{"formula": "ScCu4Al", "sg": "F-43m", "xc": "HSE06 hybrid DFT", "lowest optical phonon frequency at Γ (imaginary shown as negative) [cm^-1]": 88.25}
{"formula": "Sc2In2AlN5", "sg": "R-3m", "xc": "DD-PBE0", "calculated bandgap [eV]": 2.4}
{"formula": "D019 MoRh3", "sg": "P63/mmc", "xc": "DFT-LDA", "density of electronic states g(E) within roughly 0.2 eV on either side of the Fermi level [states/eV per atom]": 0.817}
{"formula": "Cu3SnTe4", "sg": "I-42m", "xc": "DFT (PBEsol)", "lowest optical phonon frequency at Γ (imaginary shown as negative) [cm^-1]": 54.94}
{"formula": "Sn9C", "sg": "R3m", "xc": "SevenNet-l3i5 (machine-learned potential)", "remark": "without LO-TO splitting", "highest optical phonon frequency at Γ [cm^-1]": 485}
{"formula": "BiSO", "sg": "I4/mmm", "xc": "r2SCAN meta-GGA", "me* [m₀]": 0.34}
{"formula": "Cu2SiO4", "sg": "I-42d", "case": "+1.6% (001) biaxial strain, out-of-plane dimension fixed", "xc": "DFT (PBEsol)", "remark": "doubtful: two programs disagree under PBEsol", "magnetic moment [μB/atom]": 0.2}
{"formula": "VCu3", "sg": "Pm-3m", "xc": "OFR2", "volume per atom [Å³/atom]": 12}
{"formula": "Y4RuCu3", "sg": "P4/mmm", "xc": "WC", "calculated bandgap [eV]": 0.0}
{"formula": "Ta5Ru", "sg": "C2/m", "xc": "HSE06 hybrid DFT", "volume per atom [Å³/atom]": 17}
{"formula": "CdI2-type SiS2", "sg": "P-3m1", "case": "+2.25% uniaxial deformation along [11-20]", "xc": "r2SCAN+D3(BJ)", "total energy per atom referenced to zero strain [meV per atom]": 5.407, "σ (uniaxial, tension positive) [GPa]": 4.224}
{"formula": "Ba8Ge2AsP", "sg": "I4/mmm", "xc": "r2SCAN meta-GGA", "density of electronic states g(E) within roughly 0.4 eV on either side of the Fermi level [states/eV per atom]": 0.525, "maximum phonon frequency at Γ (simulation cell) [cm^-1]": 172.4, "enthalpy of mixing ΔH_mix from the P4/mmm end members Ba4GeP and Ba4GeAs [meV per atom]": 0.394}
{"formula": "TaVIr2O8", "sg": "Immm", "case": "+1% isotropic strain within the (001) plane", "xc": "DFT (PBEsol)", "density of electronic states g(E) within roughly 0.4 eV on either side of the Fermi level [states/eV per atom]": 0.404, "spin polarisation of the electronic states near the Fermi level [%]": 30.52, "maximum spin magnetic moment on a single atom [Bohr magnetons]": 0.903, "total energy per atom referenced to zero strain [meV per atom]": 4.463, "half-trace of the in-plane stress tensor (compression negative) [GPa]": 6.475}
{"formula": "Ta2SiB", "sg": "P6_3/mmc", "xc": "HISS+SOC", "calculated bandgap [eV]": 0.0}
{"formula": "CaAu2Ga3", "sg": "P6/mmm", "xc": "r2SCAN meta-GGA", "D_calc [g/cm^3]": 9.323, "average nearest-neighbor distance ⟨dNN⟩ [Å]": 2.783, "lattice constant a [Å]": 5.492, "unit-cell parameter c [Å]": 4.386, "⟨dNN⟩ (Au site, 6-fold coordination) [Å]": 2.706}
{"formula": "Y2PdRh", "sg": "P4/mmm", "xc": "DFT (PBEsol)", "density of electronic states g(E) within roughly 0.2 eV on either side of the Fermi level [states/eV per atom]": 0.608, "mean Fermi velocity ⟨vF⟩ [10⁵ m/s]": 5.216, "GH [GPa]": 34.58, "polycrystalline Young's modulus (Hill) [GPa]": 93.81, "C11 [GPa]": 149.8, "C12 [GPa]": 91.49}
{"formula": "K2SeS", "sg": "P63mc", "xc": "AM05", "formation energy [eV atom⁻¹]": -0.9}
{"formula": "SnS2", "sg": "Ibam", "xc": "PET-OMAD-S+D3(BJ) (machine-learned potential)", "lowest optical phonon frequency at Γ (imaginary shown as negative) [cm^-1]": 56.30}
{"formula": "In3AlP4", "sg": "I-42m", "xc": "PET-OMAD-S (machine-learned potential)", "volume per atom [Å³/atom]": 24}
{"formula": "KCuS", "sg": "P6_3/mmc", "xc": "LMBJ", "harmonic mean of the directional hole effective masses [m₀]": 0.544}
{"formula": "GaAl3P3Sb", "sg": "Cm", "case": "at 2 GPa", "xc": "GFN1-xTB (tight binding)", "volume per atom [Å³/atom]": 22}
{"formula": "LiTlCl2", "sg": "Cmcm", "xc": "DD-r2SCANH", "calculated lowest direct band-gap energy E_dir [eV]": 5.963}
{"formula": "ZnPtNi2N", "sg": "P4/mmm", "xc": "HSE06 hybrid DFT", "density of electronic states g(E) within roughly 0.4 eV on either side of the Fermi level [states/eV per atom]": 0.283}
{"formula": "GeP", "sg": "R-3m", "xc": "r2SCAN+D3(BJ)", "density of electronic states g(E) within roughly 0.2 eV on either side of the Fermi level [states/eV per atom]": 0.035, "ΔE relative to P-3m1 [meV per atom]": -3.46}
{"formula": "YTeH", "sg": "P-6m2", "xc": "r2SCAN meta-GGA", "lattice constant a [Å]": 4.007, "unit-cell parameter c [Å]": 4.231, "D_calc [g/cm^3]": 6.139, "average nearest-neighbor distance ⟨dNN⟩ [Å]": 2.587, "minimum first-shell distance around Y [Å]": 2.314, "longest Y bond length in the first coordination shell [Å]": 2.314, "experimental value": "a = 4.01 Å"}
{"formula": "TaWSe3S", "sg": "Pm", "case": "+1.5% (001) biaxial strain, out-of-plane dimension fixed", "xc": "rVV10", "lowest optical phonon frequency at Γ (imaginary shown as negative) [cm^-1]": 63.39}
{"formula": "NiSnO3", "sg": "R-3", "case": "-1.5% uniaxial deformation along [11-20]", "xc": "r2SCAN meta-GGA", "lowest optical phonon frequency at Γ (imaginary shown as negative) [cm^-1]": 148.2}
{"formula": "Cd3In2GaP3Se3", "sg": "Cm", "case": "+0.8% isotropic strain within the (010) plane", "xc": "DD-r2SCANH", "calculated bandgap [eV]": 1.5}
{"formula": "ordered Rb0.5Na0.5H", "sg": "Amm2", "xc": "optB88-vdW", "remark": "doubtful: the cell isn't fully relaxed", "volume per atom [Å³/atom]": 19}
{"formula": "Y6Pd2LiAg3", "sg": "I4mm", "xc": "DFT-LDA", "calculated bandgap [eV]": 0.0}
{"formula": "TiOsCoGa", "sg": "F-43m", "case": "lattice parameters set to TiFeCoGa values", "xc": "DFT-LDA", "magnetic moment [μB/atom]": 0.0}
{"formula": "In4N2S2Se", "sg": "C2/m", "xc": "r2SCAN meta-GGA", "volume per atom [Å³/atom]": 20}